Computed values

Compound	Symmetry	Case	Theory	Remark	Result	measured
Li3Ga	Fm-3m	-	r2SCAN	-	mean atomic volume 16.0 A^3/atom	-
NbO2	-	sheet	PBE	-	electronic density of states near the Fermi level (within about 0.2 eV) 0.743 states/eV per atom	-
Ga5PAs4	Cm	-	TPSS	-	harmonic mean of the directional hole effective masses 0.118 m₀	-
SrCaTiSnO6	I-4	(100) biaxial strain, ε = -1.5%	PBE	-	mean atomic volume 12.3 A^3/atom	-
TiSnS3Se	-	2D sheet, biaxial in-plane strain ε = +1%	LDA	-	mean nearest-neighbor separation 2.461 Å; vertical distance between the top and bottom atoms 3.007 Å; shortest bond length from S to its first coordination sphere 2.379 Å; longest S bond length in the first coordination shell 2.657 Å	-
In3Na5O4	I4/mmm	-	PBE	-	mean atomic volume 17.7 A^3/atom	-
manganese monoselenide	P6_3/mmc	-	LDA	not the ground state	largest on-site spin moment 2.763 μ_B	-
Ni2AuIn3	Cccm	-	SevenNet-l3i5 (machine-learned potential)	-	mean atomic volume 19.5 A^3/atom	-
NiAg	R-3m	-	LDA	doubtful	electronic density of states near the Fermi level (within about 0.2 eV) 0.961 states/eV per atom; spin polarization near E_F -25.41 %	-
K2As4S7	C2/c	-	MS2	doubtful: it includes the strain energy of another functional's geometry	formation energy from the elements -0.50 eV atom⁻¹	-
PdNi6Al	P4/mmm	+0.8% biaxial strain in the (001) plane	EAM (force field)	-	E_strain 0.630 meV atom⁻¹; direction-averaged in-plane stress σ_ip (positive for tension) 1.032 GPa	-
Sr2ScNbO6	I4/m	-	WC	doubtful	average electron effective mass 0.75 m₀	-
Li2TaNbO6	P4mm	-	SevenNet-l3i5+D3(BJ) (machine-learned potential)	without LO-TO splitting	ω_max(Γ) 932 cm-1	-
TaSiC2	P3m1	-	PET-MAD-S 1.6 (machine-learned potential)	-	mean atomic volume 12.2 A^3/atom	-
TaMo	Cmmm	(100) biaxial strain, ε = +2.25%	PBE+SOC	-	electronic density of states near the Fermi level (within about 0.2 eV) 0.757 states/eV per atom; average band velocity magnitude at E_F 6.189 10⁵ m/s	-
Ba2FeTe3	P-6	-	PBEsol	-	magnetic moment per atom 0.68 μ_B/atom	-
KLaPdO3	C2/m	-	PBE	-	unit-cell edge length a 13.50 Å; lattice parameter b 4.002 Å; lattice constant c 7.626 Å; mass density 5.557 g/cm³; mean nearest-neighbor separation 2.216 Å; angle β between the conventional lattice vectors a and c 105.4 degrees	-
Ba2LaTaO6	R-3	-	r2SCAN	-	formation energy from the elements -3.38 eV atom⁻¹	-
YLuAl2O6	P-3m1	(10-10) biaxial strain, ε = -0.8%	PBE	-	harmonic mean of the directional hole effective masses 1.235 m₀; E_strain 1.296 meV atom⁻¹; direction-averaged in-plane stress σ_ip (positive for tension) -2.253 GPa	-
beta-indium(II) selenide	-	+1.6% biaxial strain in (0001), no Poisson relaxation	r²SCAN+D4	-	lowest optical-branch frequency at the BZ center (negative for an imaginary mode) 14.89 cm-1	-
K2HgZnAs2	P-6m2	-	r2SCAN	-	mean atomic volume 28.3 A^3/atom	-
Ga3SbPAs	P3m1	-	PBE	-	mean atomic volume 24.8 A^3/atom	-
Mg2CdSbCl3	P4/mmm	on the lattice of Mg2CdAsCl3	PBE	-	electronic density of states near the Fermi level (within about 0.2 eV) 0.017 states/eV per atom; polycrystalline shear modulus in the Voigt-Reuss-Hill approximation 29.63 GPa; Young's modulus (Voigt–Reuss–Hill average) 77.45 GPa; stiffness matrix element C11 123.2 GPa; stiffness matrix element C12 27.97 GPa; stiffness matrix element C13 38.10 GPa	-
Zr2N2S	P63/mmc	-	r2SCAN	-	calculated band gap E_g 0.90 eV	Zr2N2S (P63/mmc): optical gap 2.9 eV (film, nanostructure, 99 nm, ellipsometry)
PdNi2	Immm	-	PBEsol	-	longest Pd bond length in the first coordination shell 2.605 Å	-
SnBi2Se2S	Imm2	-0.5% uniaxial strain along [010]	PET-OMat-S (machine-learned potential)	-	mean atomic volume 27.0 A^3/atom	-
diamond (carbon)	-	under uniaxial strain of -1% in the [001] direction	LDA	-	lowest optical-branch frequency at the BZ center (negative for an imaginary mode) 1333 cm-1	-
TaMoS2Te2	P-6m2	-	PBE+D3(BJ)	-	mean atomic volume 21.1 A^3/atom	-
C5Si	P3m1	+1.5% biaxial strain in (0001), no Poisson relaxation	non-SCC DFTB+LJ (tight binding)	-	harmonic mean of the directional hole effective masses 0.508 m₀; E_strain 6.138 meV atom⁻¹; direction-averaged in-plane stress σ_ip (positive for tension) 8.171 GPa	-
CoNi6Al	P4/mmm	-	MACE-MPA-0 (machine-learned potential)	-	mean atomic volume 11.1 A^3/atom	-
GaAl5N6	R3	-	PBE	-	formation energy from the elements -1.25 eV atom⁻¹	-
ordered Ge0.5Si0.5O2	Cc	(001) biaxial strain, ε = -0.8%	PBEsol	doubtful	harmonic mean of the directional hole effective masses 3.914 m₀	-